How well do first-principles methods describe GaI3 (P21/c)?

### Volume
| source | value | notes |
|---|---|---|
| r2SCAN+rVV10 | 40.22 Å³/atom | calculated |
| r2SCAN+D4 | 41.71 Å³/atom | calculated |
| measured | 41.08 Å³/atom | diffraction |

### Density
| source | value | notes |
|---|---|---|
| r2SCAN+rVV10 | 4.65 g/cm³ | calculated |
| r2SCAN+D4 | 4.48 g/cm³ | calculated |
| measured | 4.5 g/cm³ | monoclinic, 298 K |

### Formation energy
| source | value | notes |
|---|---|---|
| r2SCAN+D4 | -0.554 eV/atom | calculated |
| r2SCAN+rVV10 | -0.543 eV/atom | calculated |
| measured | -239 kJ/mol, or -0.619 eV per atom | formation enthalpy, at 298 K |